Simulation summary

1. hexagonal close-packed Lu, under 6 GPa pressure: GGA-PBEsol a-axis length 3.333 Å, c-axis lattice parameter 5.194 Å, density ρ 11.63 g/cm3, nearest-neighbor distance averaged over all atoms 3.232 Å, minimum first-shell distance around Lu 3.232 Å, longest Lu bond length in the first coordination shell 3.333 Å [experimental value: Lu (P63/mmc) at ambient pressure: density 9.85 g/cm³ (at STP); Lu (hexagonal, P63/mmc) at ambient pressure: a = 3.51, c = 5.56 Å]
2. trigonal Ge2BiGaTe5 (space group P3m1), P3m1 ordering, 10% unlike pairs: optB86b-vdW average DOS within approximately ±0.4 eV of the Fermi level 0.344 states/eV per atom
3. cubic MoRuSi (space group F-43m), at the lattice parameters of MoCoSi: PET-OMat-S (machine-learned potential) longitudinal sound velocity v_l (polycrystalline) 7.345 km/s, polycrystalline transverse sound velocity 2.980 km/s, Θ_D (elastic) 414.7 K
4. 1T-SnSe2 (space group P-3m1): PBE+D3(BJ) atomic volume 25.5 Å^3/atom [experimental value: volume 25.74 Å³/atom (diffraction)]
5. monoclinic CaLaAg4Ge4 (space group C2/m): PET-OMAD-S (machine-learned potential) atomic volume 20.0 Å^3/atom
6. Bi2InSbTe6, atomically thin sheet: HSE calculated direct band gap 1.256 eV
7. CrTaSe4, sheet: WC average DOS within approximately ±0.2 eV of the Fermi level 0.382 states/eV per atom, degree of spin polarisation around E_F 12.78 %, maximum spin magnetic moment on a single atom 2.384 Bohr magnetons
8. ordered Mo0.5W0.5S2, atomically thin sheet: GGA-PBE electron affinity (EA) 4.14 eV
9. orthorhombic Ba2SrTi3O9 (space group Cmmm), +1.2% axial strain in the [100] direction: SevenNet-l3i5 (machine-learned potential) ΔE vs. the undeformed cell 1.432 meV per atom, uniaxial tensile stress (negative in compression) 2.966 GPa
10. monoclinic ordered Sn0.25Si0.75O2 (space group C2/m), +2% axial strain in the [010] direction: HSE06@PBE calculated direct band gap 4.803 eV
11. rhombohedral GaSbPAs (space group R3m): GGA-PBEsol ΔE_f 0.04 eV/atom
12. rhombohedral TaWMoN3 (space group R3): GGA-PBEsol ρ_0λ along c 6.545 10⁻¹⁶ Ω m²
13. C14 TiMn2, -1.5% biaxial strain parallel to (0001): r²SCAN ε_⊥ (normal to the (0001) plane) 1.536 %
14. orthorhombic HfSnO4 (space group Pmma), -3% biaxial strain parallel to (100): r²SCAN orientationally averaged effective hole mass (harmonic average) 3.722 m_0, ΔE vs. the undeformed cell 27.30 meV per atom, mean in-plane normal stress in the tension-positive convention -7.435 GPa
15. tetragonal Zr2SnTiO8 (space group I-42m): MACE-MPA-0+D3(BJ) (machine-learned potential) (remark: doubtful: the cell is unstable against strain in DFT) stiffness matrix element C11 389.5 GPa, stiffness matrix element C12 134.6 GPa, stiffness matrix element C13 110.3 GPa, stiffness matrix element C33 271.5 GPa, stiffness matrix element C44 10.15 GPa
16. GeBi4Te7 (space group P-3m1), at 1 GPa: rev-vdW-DF2 relative volume change -2.590 %
17. BiSbSTe2, atomically thin sheet, ε_biax = +4.5% in plane: MACE-MPA-0+D3(BJ) (machine-learned potential) ΔE vs. the undeformed cell 24.25 meV per atom, avg. in-plane σ_2D (tension > 0) 2.661 N/m
18. trigonal SnGeSi (space group P3m1): RPBE ΔE_f 0.13 eV/atom
19. HfO2 (space group Pca21), +0.75% biaxial strain in the (001) plane: DFT-LDA ΔE vs. the undeformed cell 1.902 meV per atom, mean in-plane normal stress in the tension-positive convention 3.757 GPa
20. tetragonal Ca2PbP2 (space group P-4m2): MACE-MPA-0 (machine-learned potential) ΔE_f -0.69 eV/atom
21. L12 PtNi3: GGA-PBE average DOS within approximately ±0.2 eV of the Fermi level 1.635 states/eV per atom, mean magnitude of the group velocity on the Fermi surface 2.508 10⁵ m/s, degree of spin polarisation around E_F -67.39 %, Hill shear modulus 90.83 GPa, Hill-averaged Young's modulus 237.3 GPa, stiffness matrix element C11 282.4 GPa
22. orthorhombic LuVIn (space group Fmm2): DFT-LDA magnetic moment 0.00 Bohr magnetons per atom
23. trigonal GeZrCSn (space group P3m1): PET-OMat-S (machine-learned potential) lowest zone-centre optic mode frequency (negative when imaginary) 47.86 1/cm
24. monoclinic ordered Sn0.5Si0.5Se2 (space group C2), -4.5% biaxial (010) strain at constant perpendicular cell length: GGA-PBEsol average electron effective mass 0.30 m_0
25. trigonal Sc4AlBN6 (space group P3m1): GGA-PBEsol orientationally averaged effective hole mass (harmonic average) 2.322 m_0
26. rhombohedral LiAsO3 (space group R3m): PBE+D3 atomic volume 13.7 Å^3/atom [experimental value: LiAsO3 (R-3): volume 9.48 Å³/atom (diffraction)]
27. tetragonal Ga2AlPAs2 (space group I-4m2), +1.5% axial strain in the [100] direction: GGA-PBEsol c-axis lattice parameter 16.67 Å, density ρ 4.361 g/cm3, nearest-neighbor distance averaged over all atoms 2.415 Å, minimum first-shell distance around P 2.381 Å, longest P bond length in the first coordination shell 2.394 Å, average strain perpendicular to the loading direction -0.357 %
28. trigonal Sn3ReS4Se4 (space group P3m1), under 4 GPa pressure: DFT-LDA calculated energy band gap 0.00 eV
29. trigonal ordered Mg0.5Zn0.5O (space group P3m1): HSE06@PBE calculated energy band gap 3.70 eV [experimental value: Mg0.5Zn0.5O (alloy, P63mc): band gap 4.5 eV (film)]
30. SiGe7 (space group Amm2), +1% uniaxial strain along [010]: r²SCAN ΔE vs. the undeformed cell 0.948 meV per atom, uniaxial tensile stress (negative in compression) 1.360 GPa
31. monoclinic ordered Ta0.5Nb0.5P (space group Pc), +1.5% biaxial strain parallel to (001): SevenNet-0 (machine-learned potential) ΔE vs. the undeformed cell 7.035 meV per atom, mean in-plane normal stress in the tension-positive convention 4.597 GPa
32. orthorhombic TaNbV (space group Imma), -2.25% biaxial strain parallel to (001): GGA-PBE a-axis length 5.080 Å, unit-cell parameter b 5.186 Å, c-axis lattice parameter 7.543 Å, density ρ 10.86 g/cm3, nearest-neighbor distance averaged over all atoms 2.712 Å, minimum first-shell distance around V 2.540 Å